Q: What does PBE give for alpha-Sn (Fd3̄m)?
A: The cell volume per atom is 37.0 Å3/atom.
Measurements on Sn (Fd-3m) find a volume of 34.19 Å³/atom (diffraction).